Calculations on LaSc3N4 (P-43m) (on the lattice of YSc3N4) with HSE06 yield a calculated band gap of 3.23 eV.
Calculations on KSbO2 (C2/c) with HSE06 yield a calculated band gap of 2.93 eV.
With HSE06, we obtain for Lu6WO12 (R-3) a calculated band gap of 4.34 eV.
With PBEsol+D3(BJ), we obtain for AlB2N3 (P-4m2) a calculated band gap of 2.17 eV.
With HSEsol, we obtain for HgTlAlSeTe3 (P1) a calculated band gap of 1.04 eV.
With PBEsol, we obtain for MgCd2ZnO4 (Amm2) a calculated band gap of 0.37 eV.
With SCAN+rVV10, we obtain for WPtRu (P4/nmm) (on the lattice of WPtCu) a calculated band gap of 0.00 eV.
Calculations on SnPtS2Te2 (P2/m) with MS-B86bl yield a calculated band gap of 0.34 eV.
With BLYP, we obtain for CaMg2N2 (P-3m1) (-1.5% uniaxial strain along [0001]) a calculated band gap of 2.23 eV. Experimentally, unstrained CaMg2N2 (P-3m1) has a band gap of 3.25 eV (powder, optical reflectance).
With HSE06, we obtain for CdHg2Zn2Se5 (I-4m2) (+1% biaxial strain in the (001) plane) a calculated band gap of 0.96 eV.
Calculations on CsTlIn2I4 (P2/m) (-1% uniaxial strain along [010]) with mTASK yield a calculated band gap of 3.76 eV.
With HSE06, we obtain for Bi3SbGe2O10 (P1) a calculated band gap of 3.59 eV.
Calculations on SrCaAuSb (F-43m) (+1.5% uniaxial strain along [100], other dimensions held) with DD-r²SCANH yield a calculated band gap of 0.82 eV.
With WC, we obtain for TiPtAuLi (I-4m2) a calculated band gap of 0.00 eV.
Calculations on MgCdZn2Te4 (Amm2) with SCAN yield a calculated band gap of 1.51 eV.
Calculations on Ruddlesden-Popper Ba2ZrO4 (at 12 GPa) with HSE06 yield a calculated band gap of 4.64 eV.
Calculations on LaBiAl2O6 (R3) (+2% biaxial strain in the (0001) plane) with CAM-B3LYP+SOC yield a calculated band gap of 6.79 eV.
Calculations on InGaB2N4 (R3m) with MS0 yield a calculated band gap of 0.85 eV.
Calculations on Hf4GaGeC2 (P-6m2) with HSE06 yield a calculated band gap of 0.00 eV.
With ωB97X, we obtain for BaSr3Mg2As4 (Cm) a calculated band gap of 5.62 eV.
With GW (G0W0 from HSE06), we obtain for ordered Sc0.5Al0.5N (P3m1) (at 5 GPa) a calculated band gap of 4.91 eV.
With PBEsol, we obtain for SnGe (P-3m1) (+1.6% biaxial strain in the (0001) plane) a calculated band gap of 0.00 eV.
With HSE12s, we obtain for SrTaPt (P4/nmm) a calculated band gap of 0.00 eV.
Calculations on HgZn5Se6 (P3m1) with HSE06 yield a calculated band gap of 1.29 eV.
With LDA, we obtain for Hf2MnAu (P4/mmm) a calculated band gap of 0.00 eV.
Calculations on PbSn (P-6m2) with HSE06 yield a calculated band gap of 0.00 eV.
Calculations on CaZnO2 (P4/mmm) with r²SCAN+SOC yield a calculated band gap of 0.00 eV.
With r²SCAN+rVV10, we obtain for Tl4CuAg3S4 (I-42m) a calculated band gap of 0.61 eV.
Calculations on ZrV3B4 (Pmm2) (on the lattice of ZrTa3B4) with LAK yield a calculated band gap of 0.00 eV.
Calculations on ordered Mg0.25Cd0.75Te (P3m1) with HSE06 yield a calculated band gap of 1.83 eV.
Calculations on CaCdAl8O14 (C2) with HISS yield a calculated band gap of 6.20 eV.
Calculations on ordered Sc0.75Al0.25N (R-3m) with LDA (remark: doubtful: the gap is so narrow that the bands may be crossed or inverted) yield a calculated band gap of 0.11 eV.